Calculated properties

| crystal | space group | system | experimental value | functional | remark | result |
|---|---|---|---|---|---|---|
| MnO | R-3m | - | MnO (Fm-3m): volume 10.98 Å³/atom (diffraction) | LDA+U | - | volume 10 Å³ per atom |
| ordered Si0.375Ge0.625 | No. 160 | +1.5% biaxial strain in the (0001) plane | - | DFT (r2SCAN) | - | volume 22 Å³ per atom |
| IrI3 | P-31m | - | IrI3 (C2/m): band gap 1.49 eV (powder, 295 K, diffuse reflectance) | hybrid DFT (HSE06) | - | calculated band gap 2.1 eV |
| W2Ge3 | No. 12 | - | - | DFT-PBEsol | - | density of states within about 0.2 eV of the Fermi level 0.447 states/eV per atom |
| In3AuAs2S2 | No. 115 | - | - | BEEF-vdW | without LO-TO splitting | top optical phonon 259 cm⁻¹ |
| Cd5ZnSe5Te | P3 | - | - | HLE17 | - | calculated band gap 1.4 eV |
| RhThP | No. 216 | - | - | DFT (r2SCAN) | - | mean electron mass 0.33 electron masses |
| Hg2PdK2Cl8 | No. 12 | - | - | r2SCANh | - | calculated smallest direct gap 2.988 eV |
| ordered Cu2CdSn0.5Si0.5SSe3 | No. 8 | - | - | r2SCAN0 | - | calculated band gap 2.1 eV |
| ordered Mo0.25W0.75Te2 | No. 6 | - | - | rVV10 | - | volume 27 Å³ per atom |
| Ir2Ru4Nb3Hf3 | No. 123 | on the lattice of Hf3Zr3Ru4Ir2 | - | r2SCAN-L | - | density of states within about 0.4 eV of the Fermi level 1.163 states/eV per atom |
| MoBr4 | C2/m | +0.8% uniaxial strain along [001] | - | PBEsol+DMFT | - | largest lasting moment of a d shell in the paramagnet 0.797 μB; largest instantaneous moment of a d shell 1.878 μB; mass enhancement of the quasiparticles 1.636 |
| GaNiF5 | No. 71 | on the lattice of ZnGaF5 | - | DFT-PBEsol | - | net moment 0.3 μB per atom |
| Ge3Sn3S4Se2 | No. 12 | - | - | DFT-PBEsol | - | volume 22 Å³ per atom |
| Al5PSb4 | R3m | +0.5% biaxial strain in the (0001) plane | - | DFT-PBEsol | - | volume 28 Å³ per atom |
| tin ditelluride | No. 186 | - | - | rev-vdW-DF2 | - | density of states within about 0.2 eV of the Fermi level 0.571 states/eV per atom |
| Cu7W | No. 225 | on the lattice of WRh7 | - | DFT-PBEsol | - | bulk modulus 86 GPa |
| ZrLi2Rb2S4 | No. 21 | - | - | PET-MAD-S 1.6+D3(BJ) (machine-learned potential) | - | volume 26 Å³ per atom |
| D1a Ni4W | - | +1.5% biaxial strain in the (110) plane | - | AM05 | - | density of states within about 0.2 eV of the Fermi level 0.965 states/eV per atom |
| Ni4Ir3W | No. 139 | - | - | PBEsol+DMFT | - | calculated band gap 0.0 eV |
| C4H10N2O4 | No. 19 | -1.5% biaxial strain in the (001) plane | unstrained C4H10N2O4 (P212121): volume 8.11 Å³/atom (diffraction) | r2SCAN+D3(BJ)-ATM | - | volume 8 Å³ per atom |
| GaNiHf | No. 189 | -3% biaxial strain in the (0001) plane | - | DFT (r2SCAN) | - | lattice constant a 6.611 Å; lattice constant c 3.560 Å; density 11.35 g/cm³; mean distance to the nearest neighbour 2.537 Å; shortest distance from Ni to its first shell of neighbours 2.447 Å; longest distance from Ni to its first shell of neighbours 2.713 Å |
| Al3NiCuIrY3 | No. 189 | - | - | SevenNet-0 (machine-learned potential) | - | bulk modulus 91 GPa |
| Al3In4P5As2 | No. 160 | - | - | DFT (r2SCAN) | - | energy of formation -0.5 eV per atom |
| ferroelectric lithium tantalate | No. 161 | - | volume 10.56 Å³/atom (diffraction) | DFT-PBEsol | - | volume 11 Å³ per atom |
| ZnCd2S2Te | No. 156 | - | - | DFT-PBEsol | without LO-TO splitting | top optical phonon 296 cm⁻¹ |
| Zn3Sn2Se3Te2 | No. 166 | - | - | PET-MAD-S 1.6 (machine-learned potential) | - | energy of formation -0.4 eV per atom |
| Ga2Al4AsSb5 | Pmm2 | - | - | DFT (r2SCAN) | - | mean electron mass 0.15 electron masses |
| Sn2H2Cl4 | No. 14 | at 2 GPa | - | GLLB-SC | - | mean electron mass 1.38 electron masses |
| Ag2CeN2 | P-3m1 | +2.4% biaxial strain in the (0001) plane | - | DFT-PBEsol | - | calculated band gap 0.0 eV |
| Ga2TiTa5C2 | No. 38 | - | - | r2SCAN+SOC | - | density of states within about 0.2 eV of the Fermi level 0.381 states/eV per atom |
| Mo2TiWTe8 | No. 44 | -1.2% uniaxial strain along [010] | - | r2SCAN+rVV10 | - | density of states within about 0.4 eV of the Fermi level 0.372 states/eV per atom; energy relative to the unstrained cell 0.588 meV/atom; uniaxial stress, positive in tension -0.458 GPa |